Crystal & Symmetry & experiment & Functional & Result \\
\hline
Na$_{3}$Ca$_{2}$SbO$_{6}$ & Fddd & - & r²SCAN & electron mass (along a) 0.42 m_e; electron mass (along c) 0.45 m_e; electron mass (along b) 0.46 m_e \\
calcium lead copper fluoride CaPbCu$_{2}$F$_{8}$ & I-4 & - & HSE06 & calculated band gap 4.1 eV \\
NaAgRuCl6 & P-31c & - & r²SCAN & electron mass (in the ab plane) 1.5 m_e; electron mass (along c) 43 m_e \\
MgIn$_{8}$Ga$_{2}$ intermetallic & Cmmm & - & r²SCAN & states at the Fermi level per eV per atom of its element (In 5s) 0.12; states at the Fermi level per eV per atom of its element (In 5p) 0.38; states at the Fermi level per eV per atom of its element (Ga 4s) 0.12; states at the Fermi level per eV per atom of its element (Ga 4p) 0.33 \\
MgCu$_{8}$ intermetallic & I4/mmm & - & r²SCAN & interband ε2 (0.5 eV) 42; interband ε2 (0.75 eV) 13; interband ε2 (1 eV) 6.3; interband ε2 (1.25 eV) 3.5; interband ε2 (1.5 eV) 2.3; interband ε2 (2 eV) 4.2 \\
La$_{7}$C$_{2}$Bi$_{3}$ & Cmmm & - & r2SCAN+rVV10 & states at the Fermi level per eV per atom of its element (La 5d) 0.77; states at the Fermi level per eV per atom of its element (La 4f) 0.10; states at the Fermi level per eV per atom of its element (C 2p) 0.15; states at the Fermi level per eV per atom of its element (Bi 6s) 0.009; states at the Fermi level per eV per atom of its element (Bi 6p) 0.13 \\
YFeSn$_{3}$ intermetallic & Amm2 & - & r²SCAN & resistivity times mean free path along worst axis 36.6 ×10⁻¹⁶ Ω m² \\
Sb3O4F & P21/c & - & r²SCAN & electrons per atom (filled shells, F 2p) 5.6; band centre from the valence band top (filled shells, F 2p) -4.05 eV \\
copper titanium selenide CuTi$_{4}$Se$_{8}$ & F-43m & - & HSE06 & sizes of the largest moments within atomic spheres (Ti) 0.23 μB \\
half-Heusler NbRuSb & F-43m & - & r²SCAN & elastic constant (C11) 282 GPa; elastic constant (C12) 132 GPa; elastic constant (C44) 72.0 GPa \\
CaSn3Te4 & Cmmm & - & r2SCAN+rVV10 & elastic constant (C11) 82.7 GPa; elastic constant (C12) 6.9 GPa; elastic constant (C13) 47.3 GPa; elastic constant (C22) 122 GPa; elastic constant (C23) 6.9 GPa; elastic constant (C33) 80.8 GPa \\
Sc2Pd3Cu & P-3m1 & - & r²SCAN & plasma frequency 4.61 eV; rms Fermi velocity 4.63 ×10⁵ m/s; resistivity times mean free path 12.2 ×10⁻¹⁶ Ω m²; lowest plasma frequency 4.61 eV; highest plasma frequency 4.63 eV; resistivity times mean free path along best axis 12.0 ×10⁻¹⁶ Ω m² \\
MgP$_{4}$O$_{6}$Cl$_{10}$ & P-1 & density 2.04 g/cm³ (single crystal, X-ray density, X-ray diffraction) & r2SCAN+rVV10 & energy above hull 0.0 meV/atom; cohesive energy 3.85 eV/atom; density 2.13 g/cm³ \\
sodium praseodymium holmium selenide Na$_{2}$PrHoSe$_{4}$ & P2/m & - & r2SCAN+rVV10 & mean electron mass 0.52 electron masses \\
Sc$_{3}$SbP & Pmmn & - & r²SCAN & elastic constant (C11) 149 GPa; elastic constant (C12) 57.6 GPa; elastic constant (C13) 62.6 GPa; elastic constant (C22) 160 GPa; elastic constant (C23) 39.5 GPa; elastic constant (C33) 132 GPa \\
cobalt palladium fluoride CoPd$_{2}$F$_{9}$ & C2 & - & r2SCAN+U & net moment 0.2 μB per atom \\
lanthanum cobalt palladium silicide LaCoPdSi$_{2}$ & I-4m2 & - & r²SCAN & resistivity times mean free path along worst axis 26.6 ×10⁻¹⁶ Ω m² \\
MgAl3Ge3 & R-3 & - & r²SCAN & interband ε2 (0.5 eV) 11; interband ε2 (0.75 eV) 16; interband ε2 (1 eV) 14; interband ε2 (1.25 eV) 10; interband ε2 (1.5 eV) 7.4; interband ε2 (2 eV) 6.6 \\
Ba$_{3}$CoSb$_{2}$O$_{9}$ & P-3m1 & Ba3CoSb2O9 (P63/mmc): saturation moment per atom 0.1293 μB (single crystal, in a saturating field, along c, 1.3 K, pulsed-field magnetization above the 32.8 T saturation field) & r2SCAN+U & net moment 0.0 μB per atom \\
TiCoOsAl intermetallic & F-43m & - & HSE06 & calculated band gap 1.0 eV \\
Li$_{2}$HfSe$_{2}$S & Immm & - & r2SCAN shifted to the HSE06 gap & refractive index at long wavelengths 2.72; electronic permittivity 7.40; refractive index at 589 nm 3.29; birefringence at long wavelengths 0.346; birefringence at 589 nm 1.137; onset of direct absorption at 1 per μm 1.98 eV \\
Gd₂TcGa₆ & Fm3̄m & - & r²SCAN & energy of formation -0.6 eV per atom \\
hafnium titanium carbide Hf$_{5}$TiC$_{6}$ & C2/m & - & r²SCAN & mean Bader basin volume (Hf) 11.0 Å³; mean Bader basin volume (Ti) 8.4 Å³; mean Bader basin volume (C) 13.7 Å³ \\
Tm$_{2}$Os$_{3}$Ga$_{10}$ intermetallic & P4/mbm & - & r²SCAN & energy of formation -0.5 eV per atom \\